When CsKCa2P2 (Pmmm) is calculated with PET-MAD-S 1.6 (machine-learned potential), the bulk modulus is 27 GPa.
We ran GGA-PBEsol on Sn3S2Se (P-3m1) (keeping the Cd3S2Se lattice) and found that its bulk modulus is 116 GPa.
When Ru2P (Fm-3m) is calculated with GGA-PBEsol, the bulk modulus is 271 GPa.
We ran PET-MAD-S 1.6+D3(BJ) (machine-learned potential) on Hf3ZrSe5Te3 (Pm) and found that its bulk modulus is 30 GPa.
We ran GGA-PBEsol on SrPbO3 (Pm-3m) and found that its bulk modulus is 124 GPa.
We ran MACE-MPA-0 (machine-learned potential) on Fe2Co4PbSi (R-3m) and found that its bulk modulus is 173 GPa.
We ran SevenNet-0+D3(BJ) (machine-learned potential) on YSc4AlN6 (Cm) and found that its bulk modulus is 211 GPa.
We ran SevenNet-0+D3(BJ) (machine-learned potential) on RbNaBi2O4 (C2) (remark: doubtful: it relaxed to a cell whose proportions differ from the given one's by over 8%) and found that its bulk modulus is 28 GPa.
When Sn (Pm-3m) is calculated with LDA, the bulk modulus is 57 GPa. As measured, Sn (I41/amd) has a bulk modulus of 58.2 GPa (cast).
We ran GGA-PBEsol on calcite-type InBO3 (R-3c) and found that its bulk modulus is 166 GPa. When InBO3 (R-3c) is measured, the bulk modulus is 158 GPa (synchrotron powder XRD in a diamond anvil cell at room temperature).
When NaBiTi2O6 (P4mm) is calculated with GGA-PBEsol, the bulk modulus is 81 GPa.
When GaB5P6 (P31m) is calculated with GGA-PBE, the bulk modulus is 142 GPa.